Computed values

- rubidium sodium zinc phosphide RbNaZn₂P₂ (space group P3̄m1): r2SCAN meta-GGA density 3.659 g/cm³, mean distance to the nearest neighbour 2.671 Å, lattice constant a 4.042 Å, lattice constant c 9.660 Å, mean distance from the P site to its 3 nearest neighbours 2.334 Å
- wurtzite magnesium selenide (space group P6₃mc), +0.75% equibiaxial strain in (112̄0): BEEF-vdW volume 27 Å³/atom
- WV2 (space group Fd-3m): r2SCAN meta-GGA density of states within about 0.2 eV of the Fermi level 0.505 states/eV per atom
- Ta-Pd-Au-Al compound Ta₂PdAuAl₂ (space group C2/m): r²SCAN+rVV10 formation energy -0.4 eV/atom
- Cd₂YSbO₆ (space group R3), same cell size and shape as Cd₂YBiO₆: DFT-LDA computed smallest direct gap 1.659 eV
- holmium cobalt boride HoCo₃B₂ (space group P6/mmm), uniaxial strain ε = +3% along [112̄0]: OFR2 net magnetic moment 0.7 μB/atom; vs experimental value: unstrained HoCo3B2 (P6/mmm): saturation moment per atom 1.627 μB (magnetization at 4.2 K up to 7 T)
- LaCuGa (space group Imm2): DFT (PBEsol) phonon-limited resistivity at 300 K 65 μΩ cm
- Hf-Nb-Pd compound Hf₃NbPd₈ (space group C2/m), same cell size and shape as NbV₃Pd₈: vdW-DF density of states within about 0.4 eV of the Fermi level 0.533 states/eV per atom